Computed values

| Crystal | Space group | Functional | Remark | Bulk modulus [GPa] | expt. |
|---|---|---|---|---|---|
| alpha-cristobalite silicon(IV) oxide | - | DFT (PBEsol) | - | 14 | bulk modulus 16.4 GPa (single crystal, Brillouin scattering) |
| LuInSb2O8 | Cm, No. 8 | DFT (PBEsol) | - | 140 | - |
| Ta2NbSb | P4_2/mmc, No. 131 | PET-MAD-S 1.6 (machine-learned potential) | - | 159 | - |
| TaPt | P4/nmm | DFT (PBEsol) | - | 255 | - |
| Ru4NiPd3Si4 | I-42m, No. 121 | PET-OMat-S (machine-learned potential) | doubtful: the cell is unstable against strain in DFT | 185 | - |
| La4Zn2O | I4/mmm | DFT (PBEsol) | - | 60 | - |
| KIrS2 | P6_3/mmc, No. 194 | PET-OMAD-S (machine-learned potential) | - | 71 | - |
| LiTiRhPb | F-43m, No. 216 | DFT (PBEsol) | - | 129 | - |